DFT results

Calculations on a neutral titanium vacancy in SnTiZr (No. 157) (supercell of 27 atoms) with HSE06 yield a density of states within about 0.4 eV of the Fermi level of 0.599 states/eV per atom. With PBEsol, we obtain for a (101) film of CaCu4Zn2 (about 8 Å thick (on the ordered crystal's own axes), with Au for the outermost Cu) a work function of 4.76 eV. With PET-OMat-S (machine-learned potential), we obtain for the (010) surface of Zr2CoGa (P21/m) (11.3 Å film) a surface energy of 1.68 J/m2. With vdW-DF3-opt1, we obtain for substitutional zinc on the germanium site in Hf2Ge (No. 140) (1 of 8 replaced) a density of states within about 0.4 eV of the Fermi level of 0.600 states/eV per atom. With r2SCAN, we obtain for orthorhombic NiTiSi a lattice constant a of 6.127 Å, a lattice constant b of 3.642 Å and a lattice constant c of 6.967 Å. Experimentally, it has a = 6.148, b = 3.67, c = 7.017 Å (diffraction, on the paper's own axes). Calculations on substitutional iodine on the sulfur site in GaS (gallium(II) sulfide) (No. 58) (1 of 16 replaced) with r2SCAN yield a lattice constant a of 5.792 Å, a lattice constant b of 9.058 Å, a lattice constant c of 3.664 Å, a mean distance from the doped site to its 3 nearest neighbours of 2.763 Å and a change in volume per atom of 5.253 %. Calculations on substitutional nickel on the aluminum site (site 1 of 2) in SrAl4O7 (strontium dialuminate) (No. 15) (1 of 8 replaced) with HLE17 yield a theoretical gap between filled and empty levels of 1.063 eV. Calculations on Rh6VTi5(001) surface (No. 71) (t_film = 12.1 Å) with HSE06 yield a work function of 4.31 eV.